1. Co (Fm-3m): r2SCAN volume per atom 10.8 Å³ per atom [lab value: volume 11.13 Å³/atom (diffraction)]
2. Ba8 Fe7 Ga1 O28 Si4 (#3): r²SCAN+U volume per atom 15.8 Å³ per atom
3. Re4 Ta5 V1 (#123): PBEsol volume per atom 15.8 Å³ per atom
4. Cu1 O2 Pd1 (#53): r²SCAN+U volume per atom 11.7 Å³ per atom
5. Mn2 Si3 (#116): r2SCAN volume per atom 12.5 Å³ per atom
6. Al2 Ge3 Os3 (#118): r2SCAN volume per atom 14.9 Å³ per atom
7. Be2 Ge1 N2 (#36): r2SCAN volume per atom 10.6 Å³ per atom
8. Cu1 Gd1 O2 (#166): HSE06 volume per atom 16.1 Å³ per atom